{"compound": "orthorhombic TiP2S6", "space_group": "Fdd2", "method": "r2SCAN+rVV10", "density [g/cm³]": 2.25, "energy above competing phases [meV/atom]": -36, "cohesive energy [eV/atom]": 4.07}
{"compound": "tetragonal GeTe", "space_group": "I4mm", "measured": "GeTe (R3m): density 6.14 g/cm³", "method": "optB86b-vdW", "density [g/cm³]": 6.16, "energy above competing phases [meV/atom]": 8}
{"compound": "cubic Tl2MnVCl6", "space_group": "Fm-3m", "method": "r2SCAN+U+rVV10", "energy of formation [eV per atom]": -1.44}
{"compound": "rhombohedral RbHIBr", "space_group": "R3m", "method": "r2SCAN+rVV10", "volume [Å³ per atom]": 44.3}
{"compound": "cubic BaPb3S4", "space_group": "Pm-3m", "method": "r2SCAN+rVV10", "net moment [μB per atom]": 0.00}
{"compound": "rhombohedral ThZrN2", "space_group": "R-3m", "method": "r2SCAN+rVV10", "width of the clear window above the lowest plasmon [eV]": 0.00, "width of the hyperbolic range of photon energy [eV]": 0.00, "chroma C*": 49, "lightness L*": 90, "redness a*": -11, "yellowness b*": 48}
{"compound": "cubic Pd2GaSi", "space_group": "Fm-3m", "method": "PBEsol with the coupling to phonons", "Sommerfeld coefficient γ [mJ/(mol K²)]": 5.31}
{"compound": "rhombohedral TlNO3", "space_group": "R3m", "measured": "TlNO3 (Pnma): formation enthalpy -58.01 kcal/mol (298 K)", "method": "r2SCAN meta-GGA", "energy of formation [eV per atom]": -0.58}
{"compound": "monoclinic Hf7O10F8", "space_group": "Pc", "method": "HSE06 hybrid DFT", "calculated least direct gap [eV]": 6.18, "calculated band gap with spin-orbit coupling [eV]": 6.15, "density [g/cm³]": 7.92, "energy above competing phases [meV/atom]": 29}
{"compound": "tetragonal LaRe4Ge2", "space_group": "I41/amd", "method": "r2SCAN meta-GGA", "energy of formation [eV per atom]": -0.35}
{"compound": "rhombohedral Cs2NaAl3F12", "space_group": "R-3m", "method": "r2SCAN+rVV10", "remark": "without LO-TO splitting", "top optical phonon [cm⁻¹]": 693}
{"compound": "monoclinic ordered BaMgSe0.5S1.5", "space_group": "C2/m", "method": "r2SCAN+rVV10", "bulk modulus [GPa]": 47}
{"compound": "trigonal AgSnTeI", "space_group": "P3m1", "method": "r2SCAN meta-GGA", "volume [Å³ per atom]": 34.4}
{"compound": "orthorhombic Y3Ru2Ge3", "space_group": "Cmcm", "system": "wavelength: 633, thickness: 10", "method": "r2SCAN, from the optical spectrum", "plasma energy of the free electrons [eV]": 2.20}
{"compound": "trigonal SnSb2", "space_group": "P-3m1", "system": "wavelength: 300, thickness: 10", "method": "PBEsol, from the optical spectrum", "plasma energy of the free electrons [eV]": 9.99}
{"compound": "orthorhombic Ca2AgSi3", "space_group": "Fmmm", "measured": "volume 21.55 Å³/atom (diffraction)", "method": "r2SCAN meta-GGA", "volume [Å³ per atom]": 21.5}
{"compound": "rhombohedral CaZrO2", "space_group": "R-3m", "method": "r2SCAN meta-GGA", "spin polarisation of the current, negative for the minority spin [%]": 0.0, "lowest plasma frequency of any direction [eV]": 1.37, "highest plasma frequency of any direction [eV]": 5.17, "resistivity times mean free path [10⁻¹⁶ Ω m²]": 19.2, "resistivity times mean free path, along the best axis [10⁻¹⁶ Ω m²]": 13.4, "resistivity times mean free path, along the worst axis [10⁻¹⁶ Ω m²]": 146.9}
{"compound": "orthorhombic KSiBS4", "space_group": "I222", "system": "temperature: 300", "method": "Boltzmann equation in PET-MAD, on a structure that the potential relaxed and DFT didn't", "share of the lattice thermal conductivity that is tunnelling between modes at 300 K by the Boltzmann equation in a learned potential [%]": 5, "share of the heat-carrying phonons' scattering that is by four-phonon collisions at 300 K by the Boltzmann equation in a learned potential [%]": 13, "free path beyond which half of the heat is carried at 300 K by the Boltzmann equation in a learned potential [nm]": 10.6}
{"compound": "tetragonal RbSn2Br5", "space_group": "I4/mcm", "method": "DD-r2SCANH with spin-orbit coupling", "excess of the least direct gap over the band gap by DD-r2SCANH [eV]": 0.21}
{"compound": "galena (PbS)", "space_group": "Fm-3m", "method": "r2SCAN+rVV10", "net moment [μB per atom]": 0.00}
{"compound": "cubic Ba4PdTe3", "space_group": "Im-3m", "method": "r2SCAN+rVV10", "energy of formation [eV per atom]": -1.56}
{"compound": "cubic SrPbAlNbO6", "space_group": "F-43m", "method": "DFT-LDA", "energy of formation [eV per atom]": -2.94}
{"compound": "rhombohedral ZnInPS", "space_group": "R3m", "method": "HSE06 hybrid DFT", "calculated band gap [eV]": 1.68}
{"compound": "orthorhombic K3NpO4(OH)2", "space_group": "Pccn", "method": "r2SCAN meta-GGA", "volume [Å³ per atom]": 15.0}